DFT results

compound & space group & case & method & remark & calculated VBM–CBM gap [eV] & experiment \\
\hline
WSSe & P3̄m1 & ε_[11̄00] = +2.4%, uniaxial & LDA & - & 0.6 & WSSe (P3m1): optical gap = 1.84 eV (film, 1 layer, photoluminescence band centre) \\
W3MoO12 & I4mm & at 6 GPa & HSE06@PBE & - & 2.0 & - \\
strontium zirconium hafnium oxide Sr₃ZrHf₂O₉ & P4/mmm & under biaxial strain of -3% in the (001) plane & optB88-vdW & - & 3.5 & - \\
yttrium niobium boride YNbB₄ & Pmmm & - & PBEsol & - & 0.0 & - \\
spinel Lu₂CdS₄ & - & under biaxial strain of -1.6% in the (001) plane & HSE06@PBE & - & 2.1 & unstrained Lu2CdS4 (Fd-3m): band gap = 2.5 eV (powder, 300 K, optical) \\
calcite-type strontium carbonate & - & ε_[11̄00] = -1.5%, uniaxial & SCAN & - & 5.2 & - \\
HfO2 & P42/nmc & -1.2% biaxial strain in the (100) plane & HSE06@PBE & - & 6.5 & unstrained HfO2 (phase not stated): band gap = 5.8 eV (approximate) \\
ZnSiN₂ (zinc silicon nitride) & R3m & under biaxial strain of -1.6% in the (0001) plane & HSE06@PBE & - & 2.3 & - \\
ZnO (zinc oxide) & - & - & GW (G0W0 from PBE) & - & 1.9 & band gap = 3.37 eV (wurtzite) \\
gallium aluminum arsenide GaAlAs₂ & Cm & under biaxial strain of +1% in the (001) plane & PBE0@PBE & - & 2.1 & - \\
lead tin titanium oxide Pb₂SnTiO₆ & Imm2 & - & HSE06 & - & 3.9 & - \\
MnCdO2 & P4/mmm & - & LDA & not the ground state & 0.0 & - \\
Ge₃Si₅ & Cmm2 & ε_[010] = +0.8%, uniaxial & GW (G0W0 from PBEsol) & - & 0.8 & - \\
Ag₃Zn intermetallic & Pm3̄m & lattice fixed to that of Pt₃Zn & AM05 & - & 0.0 & - \\
h-BN & P63/mmc & - & HSE06@PBE & - & 4.8 & band gap = 6.4 eV (hexagonal, approximate) \\
Si (silicon) & - & - & PBE+SOC & - & 0.6 & band gap = 1.11 eV (cubic) \\